Calculated properties

Within DFT-PBEsol, Li2HfMoO6 (space group R3) (+1.6% biaxial strain in the (0001) plane, other dimensions held) is found to have an energy difference ΔE with respect to the unstrained lattice of 4.918 meV per atom and a mean in-plane normal stress in the tension-positive convention of 4.623 GPa. barium copper tungsten oxide (Ba₂CuWO₆) (space group Fm3̄m) was studied in DFT-PBEsol, where its total magnetic moment per atom equals 0.1 μB per atom. Within PBE+D3, LiAgIn2Te4 (space group I-4) is found to have an elastic constant C13 of 30.52 GPa, an elastic constant C33 of 47.22 GPa and an elastic constant C44 of 18.08 GPa. Within PW91, R-Nb₂O₅ (space group C2/m) ([100] axis strained uniaxially by +2%) is found to have a volume per atom of 15 A^3/atom. In experiments on unstrained Nb2O5 (C2/m), the volume is 14.64 Å³/atom (diffraction). tetragonal perovskite BaTiO₃ (+1% axial strain along [001] at fixed cross-section) was studied in vdW-DF-cx, where its energy difference ΔE with respect to the unstrained lattice equals 0.518 meV per atom and its σ_uniaxial (tensile > 0) equals 1.319 GPa. SiO2 (space group Pna21) (+1.2% uniaxial strain along [001]) was studied in DFT-PBEsol, where its unit-cell parameter a equals 5.075 Å, its cell parameter along the c axis equals 5.091 Å, its mass density equals 2.201 g/cm^3, its mean nearest-neighbour distance equals 1.630 Å, its smallest first-neighbour distance of oxygen equals 1.629 Å and its longest O–X distance (X = first-shell neighbor) equals 1.632 Å. In experiments on unstrained SiO2 (amorphous, fused quartz), the density is 2200 kg/m³ (298 K). A two-dimensional crystal of HfSeTe (in-plane ε_xx = ε_yy = +0.75%) was studied in DFT-PBEsol, where its E_vac − E_F equals 4.8 eV. Al₂NP (space group P3m1) was studied in PET-OMAD-S (machine-learned potential), where its volume per atom equals 15 A^3/atom. Within DFT-r2SCAN, ordered GaP₀.₃₇₅As₀.₆₂₅ (space group P2) ([100] axis strained uniaxially by -0.75%) is found to have a theoretical electronic band gap of 1.4 eV. Within SevenNet-0 (machine-learned potential), hafnium zirconium tin oxide (HfZrSnO₆) (space group P3m1) (remark: without LO-TO splitting) is found to have a highest-frequency Γ mode without LO–TO splitting of 563 1/cm. Within PET-OMat-S (machine-learned potential), indium gallium aluminum phosphide (InGaAl₃P₅) (space group Imm2) (+2.4% (010) biaxial strain, out-of-plane dimension fixed) is found to have an energy difference ΔE with respect to the unstrained lattice of 13.82 meV per atom and a mean in-plane normal stress in the tension-positive convention of 4.001 GPa. A two-dimensional crystal of WSSe was studied in DFT-r2SCAN, where its EA equals 3.8 eV. hafnium tantalum carbide (HfTaC₂) (space group P4/mmm) was studied in DFT-r2SCAN, where its volume per atom equals 12 A^3/atom. ordered SnS₀.₅Se₁.₅ (space group P3m1) was studied in PBE+D3(BJ), where its volume per atom equals 25 A^3/atom. Within DFT-PBEsol, intermetallic PdIn (space group Pm3̄m) ([001] axis strained uniaxially by -1%) is found to have a mass density of 10.72 g/cm^3, a mean nearest-neighbour distance of 2.813 Å, a smallest first-neighbour distance of palladium of 2.813 Å, a longest Pd–X distance (X = first-shell neighbor) of 2.813 Å and a mean transverse normal strain of 0.445 %. B2 TiRu (space group Pm-3m) (at 3 GPa) was studied in DFT-PBE, where its unit-cell parameter a equals 3.066 Å, its mass density equals 8.578 g/cm^3, its mean nearest-neighbour distance equals 2.656 Å, its smallest first-neighbour distance of ruthenium equals 2.656 Å, its longest Ru–X distance (X = first-shell neighbor) equals 2.656 Å and its dilatation ΔV/V equals -1.378 %. Experiment gives TiRu (B2, Pm-3m) at ambient pressure a = 3.067 Å. Al8P7As (space group Cm) (-1% biaxial strain in the (010) plane) was studied in DFT-PBEsol, where its unit-cell parameter a equals 13.21 Å, its lattice parameter b equals 3.897 Å, its cell parameter along the c axis equals 13.27 Å, its mass density equals 2.502 g/cm^3, its mean nearest-neighbour distance equals 2.307 Å and its smallest first-neighbour distance of aluminum equals 2.359 Å. ordered Sn₀.₂Ge₀.₁Si₀.₇ (space group Imm2) (+4.5% [001]/[100] shear strain) was studied in DFT-r2SCAN, where its mean nearest-neighbour distance equals 2.411 Å, its smallest first-neighbour distance of silicon equals 2.364 Å and its longest Si–X distance (X = first-shell neighbor) equals 2.580 Å. Within DFT-PBEsol, lithium niobium sulfide (Li₃NbS₄) (space group P4̄3m) (+2.25% (001) biaxial strain, out-of-plane dimension fixed) is found to have an energy difference ΔE with respect to the unstrained lattice of 2.181 meV per atom and a mean in-plane normal stress in the tension-positive convention of 0.674 GPa. cubic perovskite CsPbF₃ was studied in HSE06@PBE, where its theoretical minimum direct band gap equals 3.966 eV. Within DFT-PBE, intermetallic Au₅Ag (space group P2/m) (+2.4% (001) biaxial strain, out-of-plane dimension fixed) is found to have a mean nearest-neighbour distance of 2.930 Å, a smallest first-neighbour distance of silver of 2.926 Å and a longest Ag–X distance (X = first-shell neighbor) of 3.030 Å. Within DFT-PBEsol, CdHgO2 (space group P4/mmm) (+1.5% uniaxial strain along [100]) is found to have a cell parameter along the c axis of 4.737 Å, a mass density of 10.45 g/cm^3, a mean nearest-neighbour distance of 2.369 Å, a smallest first-neighbour distance of cadmium of 2.369 Å, a longest Cd–X distance (X = first-shell neighbor) of 2.406 Å and a mean transverse normal strain of -0.584 %. copper aluminum titanium oxide (CuAlTi₂O₆) (space group R3) was studied in DFT-r2SCAN (remark: doubtful), where its hole effective mass m_h* harmonically averaged over directions equals 5.115 m₀. Within DFT-r2SCAN, intermetallic In₁₀GaSn (space group C2) (-1.2% (001) biaxial strain) is found to have a theoretical electronic band gap of 0.0 eV.